With r²SCAN, we obtain for tetragonal CaIrZnGe2 (space group I-4m2, No. 119) a volume of 18.2 Å³/atom.
Calculations on monoclinic Ni2PtCu2Ga2 (space group C2/m, No. 12) with r²SCAN yield a volume of 12.5 Å³/atom.
Calculations on La4SnPS2 (space group P2/m) with r2SCAN+rVV10 yield a volume of 28.5 Å³/atom.
Calculations on tetragonal Sr2Ga7Ge (space group P-4m2, No. 115) with r²SCAN yield a volume of 21.2 Å³/atom.
Calculations on NiPd2Zn3 (space group P-3m1) with r²SCAN yield a volume of 13.2 Å³/atom.
Calculations on trigonal NbV3Ga2C2 (space group P3m1, No. 156) with r²SCAN yield a volume of 12.5 Å³/atom.
Calculations on monoclinic La4SiAsS2 (space group P2/m, No. 10) with r2SCAN+rVV10 yield a volume of 27.7 Å³/atom.
With r2SCAN+rVV10, we obtain for rhombohedral Mg7SBr12 (space group R-3, No. 148) a volume of 25.3 Å³/atom.
Calculations on rhombohedral Na2LiScBr6 (space group R3, No. 146) with r2SCAN+rVV10 yield a volume of 26.9 Å³/atom.
When TeO2 (P41212) is measured, the volume is 14.70 Å³/atom (diffraction). With r2SCAN+rVV10, we obtain for orthorhombic tellurium dioxide (space group Pnma, No. 62) a volume of 14.2 Å³/atom.
With r²SCAN, we obtain for Y4AuC2Sb (space group P-6m2) a volume of 21.3 Å³/atom.
With r²SCAN, we obtain for hexagonal Rb3LaTe2O9 (space group P6_3/mmc, No. 194) a volume of 16.6 Å³/atom.
Calculations on trigonal NaPbBiBr6 (space group P-31c, No. 163) with r2SCAN+rVV10 yield a volume of 33.8 Å³/atom.
Calculations on tetragonal VZn (space group P4/mmm, No. 123) with r²SCAN yield a volume of 13.8 Å³/atom.
With r²SCAN, we obtain for orthorhombic FeCo5Al6 (space group Cmmm, No. 65) a volume of 11.3 Å³/atom.
Calculations on tetragonal SrRhIrGe2 (space group P4/nmm, No. 129) with r²SCAN yield a volume of 18.8 Å³/atom.
Calculations on Cu3P11 (space group Cm) with r²SCAN yield a volume of 18.0 Å³/atom.
Calculations on cubic Y6Mg23Si (space group Fm-3m, No. 225) with r²SCAN yield a volume of 24.4 Å³/atom.
Experimentally, Mo2O4(P2O7) (Pnma) has a volume of 13.79 Å³/atom (diffraction). Calculations on Mo2O4(P2O7) (space group Pnma) with r²SCAN yield a volume of 14.2 Å³/atom.
Calculations on RbCaCrO4 (space group P21/m) with r2SCAN+U yield a volume of 17.0 Å³/atom.
With r2SCAN+rVV10, we obtain for K2LiBaBr5 (space group Cmc21) a volume of 31.0 Å³/atom.
Calculations on tetragonal FeZn2Ga (space group I4/mmm, No. 139) with r²SCAN yield a volume of 13.3 Å³/atom.
Calculations on monoclinic Nb2SiTe4 (space group P2/m, No. 10) with r2SCAN+rVV10 yield a volume of 25.9 Å³/atom.
Experiment gives WCo3 (P63/mmc) a volume of 11.69 Å³/atom (diffraction). With r²SCAN, we obtain for orthorhombic WCo3 (space group Pmmn, No. 59) a volume of 11.6 Å³/atom.